{"compound": "MnAu2Ga", "space_group": "Fm-3m", "method": "MACE-MPA-0 (machine-learned potential)", "ΔE_f [eV/atom]": -0.13}
{"compound": "Re₄TiSc", "space_group": "F-43m", "method": "LDA (VWN)", "average DOS within approximately ±0.2 eV of the Fermi level [states/eV per atom]": 1.020}
{"compound": "Ga₃Sr", "space_group": "R-3m", "method": "LDA", "calculated E_gap [eV]": 0.00}
{"compound": "wurtzite BP", "method": "r2SCAN0", "calculated E_gap [eV]": 2.49, "lab value": "BP (F-43m): band gap 2.0 eV (300 K)"}